r²SCAN+rVV10 predicts that K2AuAsS4 (P21/m) has a volume of 26.2 Å³/atom. Experimentally, CdIn2O4 (Fd-3m) has a volume of 13.75 Å³/atom (diffraction). r²SCAN predicts that spinel cadmium indate (Fd-3m) has a volume of 13.9 Å³/atom. r²SCAN predicts that Hf36O (P-3m1) (no spin) has a volume of 21.8 Å³/atom. r²SCAN predicts that VRuP (Pnma) (no spin) has a volume of 12.9 Å³/atom. r²SCAN gives Fe3MnTa2 (P6_3/mmc) a volume of 13.5 Å³/atom. r²SCAN gives O15Sr5Ta4 (P-3c1) a volume of 13.3 Å³/atom. When PtS2 (P-3m1) is measured, the volume is 18.26 Å³/atom (diffraction). r²SCAN+D4 gives platinum(IV) sulfide (R-3m) a volume of 20.0 Å³/atom. r²SCAN predicts that Hf2Te (C2/m) has a volume of 24.1 Å³/atom. r²SCAN predicts that Mg2Pd5Te (Pbam) has a volume of 16.2 Å³/atom. As measured, Ca3Al2O6 (Pm-3m) has a volume of 13.43 Å³/atom (diffraction). r²SCAN predicts that tricalcium aluminate (P1) has a volume of 14.4 Å³/atom. Experimentally, Ti (P63/mmc) has a volume of 17.66 Å³/atom (diffraction). r²SCAN predicts that fcc titanium (spin-paired calculation) has a volume of 17.4 Å³/atom. As measured, CaZnF4 (I41/a) has a volume of 13.00 Å³/atom (diffraction). r²SCAN predicts that CaZnF4 (I41/a) has a volume of 12.6 Å³/atom. When Nb3Sb (Pm-3n) is measured, the volume is 18.24 Å³/atom (diffraction). GGA-PBEsol predicts that Nb3Sb (Pm-3n) has a volume of 18.0 Å³/atom. r²SCAN+rVV10 predicts that Bi7NiS48Sb24 (Cm) has a volume of 24.7 Å³/atom. r²SCAN predicts that InS2Sc (P6_3/mmc) has a volume of 22.5 Å³/atom. r²SCAN predicts that Mg2AlCr3S8 (R-3m) has a volume of 18.8 Å³/atom.